DFT results

When a sheet of Ga3TeSeS (+3% biaxial strain in its plane) is calculated with DFT (r2SCAN), the harmonic mean of the directional hole effective masses is 2.331 m_0, the strain energy is 15.36 meV/atom and the mean in-plane 2D stress (positive = tensile) is 2.535 N/m.
We ran WC on VCuI2F [C2/m] (at 1.5 GPa) and found that its total magnetic moment per atom is 0.00 μB/atom.
In experiments on Si3N4 (P63/m) at ambient pressure, the volume is 10.39 Å³/atom (200 K, diffraction). When willemite-II Si₃N₄ (at 4 GPa) is calculated with GFN1-xTB (tight binding), the volume is 10.2 Å³/atom.
When a free-standing 2D crystal of BiSbSeTe₂ is calculated with PET-OMAD-S (machine-learned potential), the lowest optical phonon frequency at Γ (imaginary shown as negative) is 38.66 cm⁻¹.
When wurtzite MgS (+0.8% biaxial strain parallel to (0001)) is calculated with GW (G0W0@PBE), the theoretical minimum direct band gap is 4.998 eV.
We ran DFT (PBEsol) on Hf2Nb2Mo2C5 [Cm] and found that its electronic DOS in a window of about ±0.4 eV centered on the Fermi energy is 0.350 states/eV per atom.
When CaMgCrO₄ [Fmm2] is calculated with DFT (PBE) (remark: not the ground state), the largest local spin magnetic moment μ_spin is 1.686 Bohr magnetons.
In experiments on InN (P63mc), the band gap is 0.68 eV (300 K, direct). When B1 InN is calculated with DFT-LDA, the theoretical electronic band gap is 0.27 eV.
Experiment gives CeIr3B2 (P6/mmm) a volume of 13.48 Å³/atom (diffraction). When CeIr3B2 [P6/mmm] is calculated with DFT (PBEsol), the volume is 13.4 Å³/atom.
We ran DFT (r2SCAN) on Co5Ni2SiGe3 [P-6m2] (at 6 GPa) and found that its total magnetic moment per atom is 0.42 μB/atom.
We ran DFT (PBE) on TlGaNP [R3m] (at 3 GPa) and found that its Fermi-level density of states is 0.384 states/eV per atom.
When GeSnO₄ [Cmmm] is calculated with DFT (r2SCAN), the CBM effective mass is 0.22 m_0.